Calculated properties

1. MoCoZn2 [P4/mmm], +6.75% shear strain between [001] and [110]: DFT-PBE mean distance to the closest neighbouring atom 2.541 Å, minimum first-shell distance around Mo 2.616 Å, longest center-to-vertex distance in the Mo coordination polyhedron 2.922 Å
2. L21 TiFe₂Sn, under biaxial strain of -1% in the (001) plane: PET-OMAD-S (machine-learned potential) lowest Γ-point phonon frequency excluding acoustic modes (imaginary reported as negative) 225.9 cm^-1
3. Bi1 Sb1 Te3, ultrathin sheet: MACE-MPA-0 (machine-learned potential) (remark: without LO-TO splitting) highest optical phonon frequency at Γ 171 cm^-1
4. VSnS4 [P3m1], spins alternating (10-10) planes: PBE+D3(BJ) theoretical VBM–CBM gap 0.00 eV
5. HfZrSiGeO8 [I-4m2], -1.5% uniaxial strain along [110]: DFT-PBE a 6.682 Å, lattice parameter c 6.174 Å, ρ 6.007 g/cm³, mean distance to the closest neighbouring atom 1.772 Å, minimum first-shell distance around O 1.648 Å, longest center-to-vertex distance in the O coordination polyhedron 1.752 Å
6. As1 Ga1 In2 P2 [P3m1]: DFT-PBEsol V/N 24.5 Å³/atom
7. C1 K1 [F-43m]: DFT (LDA) V/N 29.8 Å³/atom [experiment: C1 K1 (C2/m): volume 32.07 Å³/atom (diffraction)]
8. Mo1 N2 Ti1 [P3m1]: DFT (LDA) (remark: doubtful: it includes the strain energy of another functional's geometry) formation energy -1.09 eV atom⁻¹
9. Hf1 Se4 Ti1 [Pc]: DFT (LDA) (remark: doubtful: the gap is so narrow that the bands may be inverted) average electron effective mass 1.76 m0
10. antifluorite dipotassium hexachloroplatinate: DFT-PBE V/N 27.9 Å³/atom [experiment: volume 24.95 Å³/atom (8 K, diffraction)]
11. nickel monoboride [P6₃/mmc], (0001) in-plane biaxial strain of +3%, no out-of-plane cell relaxation: RPBE electronic DOS in a window of about ±0.2 eV centered on the Fermi energy 0.598 states/eV per atom, ⟨v_F⟩ 3.518 10⁵ m/s, E_strained − E_unstrained 19.62 meV atom⁻¹, avg. in-plane stress (+ = tension) 11.65 GPa
12. Al1 Ga2 In1 P4 [Cm]: DFT (r2SCAN) theoretical VBM–CBM gap 1.53 eV